Simulation summary

Formula	Space group	System	Functional	Remark	Result	observed
Ag3Al2Cu3Ni2	No. 6	-	MACE-MPA-0 (machine-learned potential)	-	B_0 107 GPa	-
Hf3Zr4N7	C2/m	neutral C interstitial, 42-atom cell	r²SCAN+D3(BJ)-ATM	-	DOS within ~0.4 eV of E_F 0.285 states/eV per atom	-
Sc2SnO2	I4/mmm	(100) surface, 7.1 Å film	LDA	-	DOS within ~0.2 eV of E_F 0.259 states/eV per atom	-
GeHgSe4Sr	No. 40	P-for-Se substitution (site 1 of 3), 1/16 substitution	DD-r²SCANH	-	M_tot per cell 1 μB; largest local magnetic moment (spin contribution) 0.340 μB	-
IrSi2Ti2	No. 127	(100) face, 12.2 Å thick	HSE06	-	DOS within ~0.2 eV of E_F 0.353 states/eV per atom	-
Br6Li2MnTl	No. 2	(100) face, 20.8 Å thick	LDA	doubtful: it includes the strain energy of another functional's geometry	surface energy γ 0.20 J m⁻²	-
LaPd4Sn2	No. 136	(001) face, 8.5 Å thick	rev-vdW-DF2	doubtful: it includes the strain energy of another functional's geometry	surface energy γ 1.30 J m⁻²	-
CuSScSe	No. 12	-	PBEsol	-	polycrystalline transverse sound velocity 2.669 km s⁻¹; θ_D^el 333.1 K	-
PtS	P42/mmc	Ta substituting for Pt, 1 in 16	r²SCAN+rVV10	doubtful: the moment doesn't fit the electron count, so bands are partly filled on this k-mesh	M_tot per cell 2.255 μB; largest local magnetic moment (spin contribution) 0.851 μB	-
gamma′-Ni3Al	Pm-3m	-	PBEsol	-	DOS within ~0.4 eV of E_F 0.951 states/eV per atom; DOS spin polarization near E_F -24.49 %; largest local magnetic moment (spin contribution) 0.252 μB	ordered moment = 0.075 μB (cubic Cu3Au type (L1_2), for Ni, magnetisation)
Au4Mg2PdZn	No. 123	neutral antisite Pd on the Au sublattice, supercell size: 32 atoms	PBEsol	-	DOS within ~0.4 eV of E_F 0.313 states/eV per atom	-
AsCoHf	No. 62	neutral Co vacancy, 24-atom supercell, referenced to the pure elements	PBEsol	-	E_f 1.06 eV	-
Br6Cs2HgPt	No. 139	neutral Br vacancy (next to 1 Hg), 30-atom supercell, referenced to the pure elements	HSE06	doubtful: it includes the strain energy of another functional's geometry	E_f 1.95 eV	-
InS3Sb	No. 12	2D sheet, 1L	r²SCAN+D3(BJ)-ATM	-	IP 6.03 eV	-
Sc4AgZn2Al	R-3m	neutral Zn vacancy, 32-atom cell, from the pure elements	r²SCAN+D3(BJ)-ATM	-	E_f 1.76 eV	-
YAg2In	Fm-3m	(110) surface, 7.3 Å film	HISS	-	work function Φ 3.85 eV	-
AsCa2CdPZn	No. 6	-	MACE-MPA-0 (machine-learned potential)	-	B_0 47 GPa	-
AsHgSb	No. 156	(11-20) face, 15.8 Å thick	PBEsol	-	DOS within ~0.2 eV of E_F 0.283 states/eV per atom	-
Cs2TlSb	Imm2	-	HSE06	-	formation energy per atom -0.38 eV/atom	-
Zr3RhCo2Ga3	P-62m	(10-10) surface, 6.0 Å film	PBEsol	-	work function Φ 3.74 eV	-
ClCsF2	No. 58	-	r²SCAN	doubtful: it relaxed to a cell whose proportions differ from the given one's by over 8%	theoretical E_g^dir 4.367 eV	-
YSeF	P63/mmc	(11-20) surface, 3.9 Å film	HISS	-	theoretical E_g^dir 2.833 eV	-
CSY2	No. 194	(11-20) face, 7.3 Å thick	SevenNet-0 (machine-learned potential)	-	surface energy γ 1.31 J m⁻²	-
Ga4InP4Sb	No. 44	-	HSE06	-	theoretical E_g^dir 0.836 eV	-